Simulation summary

DFT-PBEsol run on strontium titanium niobium oxide (Sr₂TiNbO₆) (P4/mmm, #123), under biaxial strain of +1.5% in the (001) plane finished: density of states within about 0.2 eV of the Fermi level = 0.199 states/eV per atom, energy relative to the unstrained cell = 6.487 meV/atom, mean in-plane stress, positive in tension = 5.740 GPa
DFT-PBEsol run on cobalt nickel telluride (CoNiTe₂) (P3̄m1, #164) finished: density of states within about 0.2 eV of the Fermi level = 0.732 states/eV per atom, mean Fermi velocity = 3.524 10⁵ m/s
PBE+D3(BJ) run on GeSSe (P3̄m1, #164) finished: density of states within about 0.2 eV of the Fermi level = 0.201 states/eV per atom, shear modulus (Hill average) = 21.00 GPa, Young's modulus (Hill average) = 53.55 GPa, elastic constant C11 = 124.1 GPa, elastic constant C12 = 49.39 GPa, elastic constant C13 = 15.44 GPa
r2SCAN+D3(BJ) run on In2Ga2N3As (P3m1), at 2 GPa (remark: doubtful: the k-mesh, or the interpolation on it, may be too coarse) finished: density of states within about 0.2 eV of the Fermi level = 0.164 states/eV per atom
WC+SOC run on Ni (Im-3m) finished: density of states within about 0.2 eV of the Fermi level = 1.769 states/eV per atom, mean Fermi velocity = 2.460 10⁵ m/s, largest spin moment on one atom = 0.556 μB; vs experiment: Ni (Fm-3m): ordered moment = 0.62 μB (for Ni, neutron scattering)
DFT (r2SCAN) run on Au2Zn (Fd-3m) finished: density of states within about 0.2 eV of the Fermi level = 0.327 states/eV per atom
DFT (LDA) run on lanthanum yttrium telluride (LaYTe₆) (Amm2, #38), under biaxial strain of +0.5% in the (001) plane finished: density of states within about 0.2 eV of the Fermi level = 0.288 states/eV per atom, energy relative to the unstrained cell = 0.844 meV/atom, mean in-plane stress, positive in tension = 0.752 GPa
DFT-PBEsol run on copper oxide (CuO₂) (P4₂/mnm, #136) finished: density of states within about 0.2 eV of the Fermi level = 1.009 states/eV per atom
DFT-PBE run on molybdenum telluride (MoTe₂), isolated sheet finished: density of states within about 0.2 eV of the Fermi level = 0.244 states/eV per atom
DFT-PBE run on B2 TiAu finished: density of states within about 0.2 eV of the Fermi level = 1.175 states/eV per atom, mean Fermi velocity = 2.725 10⁵ m/s, spin polarisation near the Fermi level = 25.06 %, largest spin moment on one atom = 0.593 μB; vs experiment: TiAu (orthorhombic Pmma): ordered moment = 0.15 μB (for Ti, neutron diffraction)
DFT (LDA) run on W2Te (P-3m1) finished: density of states within about 0.2 eV of the Fermi level = 0.859 states/eV per atom
DFT-PBE run on RhCo4 (R-3m) finished: density of states within about 0.2 eV of the Fermi level = 1.214 states/eV per atom, spin polarisation near the Fermi level = -47.14 %, largest spin moment on one atom = 1.765 μB